First-principles data

cesium sodium oxide CsNaO (P4/nmm, no. 129)
functional: DFT (r2SCAN)
volume: 21 Å³ per atom

RbLi2SbBr6 (R-3), +0.8% biaxial strain in the (0001) plane
functional: MS2
volume: 35 Å³ per atom

Ag-Cu-In compound Ag2CuIn (F-43m, no. 216)
functional: PET-MAD-S 1.6 (machine-learned potential)
volume: 17 Å³ per atom

titanium cobalt germanide TiCoGe (P-62m, no. 189), -3.6% uniaxial strain parallel to [11-20]
functional: r²SCAN+rVV10
volume: 13 Å³ per atom

ordered Ba0.5Sr0.5Te (P4/mmm, no. 123), P = 2 GPa
functional: DFT (r2SCAN)
volume: 39 Å³ per atom

Li3TaS3Te (R3m, no. 160)
functional: DFT (LDA)
volume: 27 Å³ per atom

Pd-Zn compound Pd3Zn (Pm-3m, no. 221)
functional: DFT-PBEsol
volume: 14 Å³ per atom

Nb (Fddd, no. 70), P = 3 GPa
functional: DFT-PBEsol
volume: 18 Å³ per atom
lab value: Nb (Im-3m) at ambient pressure: volume = 17.98 Å³/atom (diffraction)